Compound, Symmetry, System, Theory, Remark, Magnetic moment per atom [μB per atom], experiment
AsBaMn, "P4/nmm, tetragonal", -, r2SCAN+D3(BJ), -, 0.9, -
Co₂Fe₅Pt, "R3m, rhombohedral", under biaxial strain of +4.5% in the (0001) plane, MVS, -, 2.4, -
Mn, "Im3̄m, cubic", 10 GPa, LDA, doubtful, 0.3, -
AgCu₄U, "F4̄3m, cubic", -, PBEsol+SOC, not the ground state, 0.2, -
CoGaLuO₄, "Cm, monoclinic", -, vdW-DF-cx, -, 0.0, -
Cs₂F₄O₂Pu, "C2/m, monoclinic", -, PBEsol, -, 0.2, -
Fe₅Pt₂Rh, "I4/mmm, tetragonal", -, LDA, -, 1.6, -
CoGa₂MgSr, "P4/mmm, tetragonal", "AFM, alternating (001) planes", PBEsol, -, 0.0, -
As₂CeCo, "P4/nmm, tetragonal", constrained to the CePdAs₂ lattice, PBEsol, -, 0.1, -
MnSnSr, "P4/nmm, tetragonal", 1.5 GPa, GAM, -, 0.0, -
Au₆CoLiMn, "Cm, monoclinic", -, r²SCAN, -, 0.7, -
Hf₂S₂Se₄V, "P3̄m1, trigonal", -, r2SCAN+D3(BJ), -, 0.1, -
bcc Fe, -, -, r²SCAN, -, 2.6, saturation moment per atom = 2.219 μB (bcc)
Co4AuGa5, P4/mmm, -, WC, -, 0.1, -
As₂CuU, "P4/nmm, tetragonal", under biaxial strain of +0.5% in the (001) plane, HSE06, -, 0.5, "unstrained As2CuU (P4/nmm): saturation moment per atom = 0.3175 μB (single crystal, magnetisation)"
Heusler Co₂FeGa, -, 6 GPa, optB86b-vdW+SOC, -, 1.2, Co2FeGa (Fm-3m) at ambient pressure: saturation moment per atom = 1.292 μB